Simulation summary

At the PBEsol level, CrAgTe4 (P2/m) shows a V/N of 26 Å^3/atom.
According to HSE06, Ru$_2$PtNiAl$_4$ (P4mm) has a V/N of 13 Å^3/atom.
At the PET-OMat-S (machine-learned potential) level, CrNb2AlC3 (R3m) shows a min. optical phonon freq. at Γ (imag. as negative) of 140.0 cm⁻¹.
According to PET-OMat-S (machine-learned potential), PdTlSe (C2/m) has a min. optical phonon freq. at Γ (imag. as negative) of 45.21 cm⁻¹.
According to SevenNet-0 (machine-learned potential), ordered Zr$_{0.8}$Ti$_{0.2}$In (P4/mmm) has a V/N of 22 Å^3/atom.
At the HSE06 level, SrZnBiF (P4/nmm) shows an enthalpy of formation of -1.8 eV atom⁻¹.
Measurements on unstrained MoB2 (hexagonal, P6/mmm) find a band gap of 0 eV (metallic, no gap). At the HSE06 level, α-MoB2 (P6/mmm) (+3% biaxial strain in the (11-20) plane, other dimensions held) shows a computed energy gap of 0.0 eV.
At the PBEsol level, CuCr2S4 (P2/m) shows an enthalpy of formation of -0.6 eV atom⁻¹.
At the r2SCAN level, BaVAs$_2$O$_8$ (C2/m) (-0.5% (001) biaxial strain) shows a net spin moment of 0.1 μB per atom.
In experiments on unstrained Al (Fm-3m), the volume is 16.41 Å³/atom (diffraction). According to r2SCAN+D3(BJ), hexagonal close-packed Al (uniaxial strain ε = +0.8% along [0001]) (remark: doubtful: the k-mesh, or the interpolation on it, may be too coarse) has a V/N of 16 Å^3/atom.
At the PBEsol level, MAX-phase Ta$_2$GaC (uniaxial strain ε = +0.75% along [1$\bar{1}$00]) shows a V/N of 14 Å^3/atom.
At the LDA level, MoTaS$_4$ (P$\bar{6}$m2) shows a V/N of 17 Å^3/atom.
At the MACE-MPA-0 (machine-learned potential) level, AgCdSbS$_4$ (C2) (ordered I$\bar{4}$ structure) shows a V/N of 28 Å^3/atom.
According to WC, Cs$_6$AgAuO$_2$ (P$\bar{6}$m2) (remark: doubtful: it includes the strain energy of another functional's geometry) has an enthalpy of formation of -0.7 eV atom⁻¹.
Experimentally, GeBiSbTe4 (trigonal, R-3m) has a band gap of 0.2 eV. According to HSE06, GeBiSbTe4 (P2_1/m) has a computed energy gap of 0.8 eV.
According to HLE16, Mg$_3$Al$_2$SiO$_8$ (Cm) (-0.5% (010) biaxial strain) has a computed E$_g$^dir of 5.012 eV.
At the SCAN level, MnP-type IrSi (Pnma) (+1.5% biaxial strain in the (001) plane, other dimensions held) shows a density of states within about 0.2 eV of the Fermi energy of 0.443 states/eV per atom.
At the SCAN+rVV10 level, BaSrFe2O6 (P4/mmm) (spins parallel) shows a net spin moment of 0.8 μB per atom.
According to r2SCAN, Ca$_2$AuO$_2$Cl (R$\bar{3}$m) (+2% (0001) biaxial strain) has a conduction-band effective mass of 0.58 m_0.
According to MACE-MPA-0 (machine-learned potential), Mg$_2$LaTaO$_6$ (C2/m) has an enthalpy of formation of -3.0 eV atom⁻¹.
According to HSE06, LiCoN (Pmn21) (+1.5% biaxial strain in the (010) plane) has a computed energy gap of 0.0 eV.
At the r2SCAN level, ScNi$_3$Ga$_2$ (P6$_3$/mmc) (uniaxial strain ε = -1% along [0001]) shows a V/N of 13 Å^3/atom.
According to LDA, Sn$_3$Si$_2$GeN$_8$ (Cm) (external pressure of 10 GPa) has a harmonic average of the effective mass of holes over crystal directions of 0.710 m_0.
According to PBEsol, Ba$_4$Zr$_3$Se$_{10}$ (I4/mmm) has a V/N of 29 Å^3/atom.
At the PBEsol level, Al3GaBP5 (Cm) (-1% uniaxial strain along [001]) shows a conduction-band effective mass of 0.34 m_0.
At the LDA level, ZrSPo (Pnma) shows an enthalpy of formation of -1.3 eV atom⁻¹.
According to MACE-MPA-0 (machine-learned potential), CsBe$_4$As$_3$ (P4/mmm) has an isotropic shear modulus μ (Hill approximation) of 24.87 GPa, a polycrystalline Young's modulus (Hill) of 62.16 GPa, a C$_{11}$ of 108.9 GPa, a C$_{12}$ of 13.88 GPa, a C$_{13}$ of 26.41 GPa and a C$_{33}$ of 45.53 GPa.
At the SOGGA11 level, YbFe$_2$O$_4$ (R$\bar{3}$m) (remark: 4f moments left out) shows a net spin moment of 1.1 μB per atom.
At the MACE-MPA-0+D3(BJ) (machine-learned potential) level, SrZrTi$_2$O$_7$ (C2) shows a min. optical phonon freq. at Γ (imag. as negative) of 68.01 cm⁻¹.
At the GAM level, Cs$_5$CuAs$_2$ (R$\bar{3}$m) shows an enthalpy of formation of -0.1 eV atom⁻¹.
According to rSCAN, Cd$_3$PbS$_4$ (Pm$\bar{3}$m) has a computed energy gap of 0.0 eV.
At the MN12-SX level, LaSeCl (Pnma) shows a computed energy gap of 2.2 eV.